First-principles data

TaWCo6 intermetallic (P4/mmm), lattice fixed to that of TaWRu6 by r²SCAN => density of states within about 0.2 eV of the Fermi level 1.395 states/eV per atom, spin polarisation near the Fermi level 14.69 %, largest spin moment on one atom 1.825 μB
cubic perovskite BaMoO3 (Pm-3m), biaxially strained by -1% in the (110) plane by TPSS (remark: doubtful: the k-mesh, or the interpolation on it, may be too coarse) => density of states within about 0.2 eV of the Fermi level 0.365 states/eV per atom
Ca2SnPCl3 (P4/mmm), lattice fixed to that of Ca2SnPBr3 by r²SCAN (remark: doubtful: the k-mesh, or the interpolation on it, may be too coarse) => density of states within about 0.2 eV of the Fermi level 0.069 states/eV per atom
NbReS2Se2 (P-6m2) by LDA (VWN) => density of states within about 0.2 eV of the Fermi level 0.739 states/eV per atom
ordered HfSSe0.5Te0.5 (P3m1) by PBE => density of states within about 0.2 eV of the Fermi level 0.334 states/eV per atom
Pd3Cu intermetallic (Cmmm) by PBEsol => density of states within about 0.2 eV of the Fermi level 1.105 states/eV per atom
L12 Pd3Fe by PBEsol => density of states within about 0.2 eV of the Fermi level 0.883 states/eV per atom, mean Fermi velocity 2.759 10⁵ m/s, spin polarisation near the Fermi level -49.19 %, largest spin moment on one atom 3.333 μB [experiment: ordered moment 2.73 μB (ordered AuCu3 type, for Fe)]
Ni5CuBi2 intermetallic (Amm2) by revPBE => density of states within about 0.2 eV of the Fermi level 1.134 states/eV per atom
VWCO (P3m1) by PBE => density of states within about 0.2 eV of the Fermi level 0.897 states/eV per atom, mean Fermi velocity 1.836 10⁵ m/s, elastic constant C11 273.3 GPa, elastic constant C12 161.7 GPa, elastic constant C13 186.3 GPa, elastic constant C33 503.8 GPa
ScCo4Si (P-6m2), +2.4% biaxial strain in the (0001) plane by PBEsol => density of states within about 0.2 eV of the Fermi level 1.162 states/eV per atom, spin polarisation near the Fermi level -63.06 %, largest spin moment on one atom 1.493 μB
hafnium niobium carbide (Hf3Nb2C5) (R-3m), P = 10 GPa by LAK => density of states within about 0.2 eV of the Fermi level 0.258 states/eV per atom
AlNbSe2Te2, isolated sheet by PBEsol => density of states within about 0.2 eV of the Fermi level 0.329 states/eV per atom